DFT results

MnP-type MoAs / HSEsol / atomic volume: 16 A^3/atom
Rh2NiAl3 (space group P2/m, monoclinic) / PET-OMat-S (machine-learned potential) / atomic volume: 13 A^3/atom
Pd4Si (space group P4/nbm, tetragonal) / r²SCAN / atomic volume: 15 A^3/atom
zincblende MgS / TM / atomic volume: 22 A^3/atom [experiment: MgS (Fm-3m): volume = 17.61 Å³/atom (diffraction)]